Computed values

Task: estimate the PBE result for TaHf$_2$LaO$_8$ (No. 82) (remark: doubtful).
Answer: m$_e$* 1.57 m₀

In experiments on Sn (I41/amd), the volume is 27.06 Å³/atom (298 K, diffraction).
Task: estimate the WC result for hcp tin (initial structure: hcp).
Answer: atomic volume 26.2 Å3/atom

Q: What does PBE+rVV10L give for Mn$_2$SSe (No. 99) (remark: doubtful: it includes the strain energy of another functional's geometry)?
A: The formation energy from the elements is -0.59 eV per atom.

Q: What does GW (G0W0 from PBEsol) give for AlB$_2$N$_3$ (No. 44) ([010]–[001] shear strain: +1.5%)?
A: The calculated lowest direct band-gap energy E$_{dir}$ is 4.826 eV.